Computed values

| compound | symmetry | case | theory | result | lab value |
|---|---|---|---|---|---|
| Ca2ReO4 | I4/mmm | - | r2SCAN+SOC | near-Fermi-level density of states (DOS, window half-width ≈ 0.2 eV) 0.265 states/eV per atom | - |
| AuTlTe2 | I-42d | - | DFT-r2SCAN | near-Fermi-level density of states (DOS, window half-width ≈ 0.2 eV) 0.139 states/eV per atom | - |
| Ni<sub>7</sub>Pd<sub>2</sub> | P-31m | - | WC | near-Fermi-level density of states (DOS, window half-width ≈ 0.2 eV) 1.687 states/eV per atom; spin polarization ratio near the Fermi energy -78.94 %; largest local magnetic moment (spin contribution) 0.727 Bohr magnetons | - |
| InLa<sub>2</sub>Ni<sub>4</sub>Si<sub>3</sub> | P-4m2 | -1.5% axial strain in the [100] direction | DFT-PBEsol | near-Fermi-level density of states (DOS, window half-width ≈ 0.2 eV) 0.708 states/eV per atom; ΔE vs. the undeformed cell 1.643 meV per atom; uniaxial stress σ (positive in tension) -1.873 GPa | - |
| silicon ditelluride | I4/mcm | - | DFT (LDA) | near-Fermi-level density of states (DOS, window half-width ≈ 0.2 eV) 0.432 states/eV per atom | - |
| CoMnNi<sub>3</sub>Pt<sub>4</sub> | Imm2 | biaxially strained by +2% in the (001) plane | DFT-HSE06 | near-Fermi-level density of states (DOS, window half-width ≈ 0.2 eV) 0.410 states/eV per atom; spin polarization ratio near the Fermi energy -18.02 %; largest local magnetic moment (spin contribution) 4.167 Bohr magnetons | - |
| CPbZr<sub>3</sub> | Cmcm | - | DFT-PBEsol | near-Fermi-level density of states (DOS, window half-width ≈ 0.2 eV) 0.486 states/eV per atom | - |
| L10 CoPt | - | -2.25% equibiaxial strain in (001), other strain components zero | DFT-HSE06 | near-Fermi-level density of states (DOS, window half-width ≈ 0.2 eV) 0.378 states/eV per atom; spin polarization ratio near the Fermi energy -43.65 %; largest local magnetic moment (spin contribution) 2.249 Bohr magnetons | CoPt (P4/mmm): ordered moment 1.7 μB (for Co, on a powder) |